Computed values

crystal & symmetry & case & theory & remark & result & experiment \\
\hline
Be4TeSe3 & P-43m & - & GGA-PBEsol & - & ρ 4.563 g/cm^3; average nearest-neighbour interatomic distance 2.265 angstrom; lattice parameter a 5.263 angstrom; mean separation ⟨d⟩ between tellurium and its 4 closest neighbors 2.370 angstrom; mean separation ⟨d⟩ between selenium and its 4 closest neighbors 2.250 angstrom & - \\
half-Heusler PdSnTi & - & - & GGA-PBEsol & - & volume 19.2 Å3/atom & - \\
Ta & Im-3m & at 16 GPa & r²SCAN & - & volume 16.9 Å3/atom & Ta (Im-3m) at ambient pressure: volume 18.06 Å³/atom (diffraction) \\
D022-Ga3Ti & - & - & LAK & doubtful: it includes the strain energy of another functional's geometry & ΔEf -0.35 eV per atom & - \\
MoTaW2 & P4mm & - & GGA-PBEsol & - & ρ 16.73 g/cm^3; average nearest-neighbour interatomic distance 2.739 angstrom; lattice parameter a 3.171 angstrom; length of lattice vector c 6.364 angstrom; average Mo-site bond length (14 nearest neighbors) 2.929 angstrom & - \\
defect chalcopyrite HgIn2Te4 & I-4 & - & r²SCAN & - & orientationally averaged effective hole mass (harmonic average) 0.182 m_0 & - \\
rock salt magnesium monoxide & - & +4.5% shear deformation between [110] and [001] & PBEsol on HSE06 bands + SOC & - & orientation-averaged electron mobility at 300 K 291.1 cm²/Vs & unstrained MgO (Fm-3m): electron mobility 10 cm²/(V s) \\
BC2Sc2 & I4/mmm & - & DFT-LDA & - & calculated VBM–CBM gap 0.00 eV & - \\
ε-ZrH2 & I4/mmm & - & optB88-vdW & - & volume 9.2 Å3/atom & volume 9.13 Å³/atom (diffraction) \\
calcium dicarbide-I & I4/mmm & uniaxial strain ε = +1.5% along [110] & PBEsol+D3 & - & strain energy 1.066 meV/atom; uniaxial stress (+ tensile, − compressive) 1.471 GPa & - \\
LiScS2 & R-3m & +1.5% uniaxial strain along [1-100] & PW91 & - & calculated VBM–CBM gap 1.42 eV & - \\
GeSiC2 & R3m & - & GGA-PBEsol & - & volume 11.6 Å3/atom & - \\
Lu & P63/mmc & - & r²SCAN & - & compression modulus 47 GPa & bulk modulus 47.6 GPa (hcp) \\
wurtzite zinc monoxide & - & under biaxial strain of -1.5% in the (0001) plane, other dimensions fixed & GGA-PBE & - & calculated VBM–CBM gap 0.85 eV & unstrained ZnO (hexagonal, P63mc): band gap 3.3 eV \\
wurtzite boron monophosphide & - & +3% axial strain along [0001] at fixed cross-section & HSE06@PBE & - & calculated lowest direct bandgap 3.472 eV & BP (F-43m): smallest direct gap 4.25 eV (film, photo- and electroreflectance) \\
rock salt NaCl & - & - & r2SCAN+D4 & - & volume 21.4 Å3/atom & volume 21.99 Å³/atom (293 K, diffraction) \\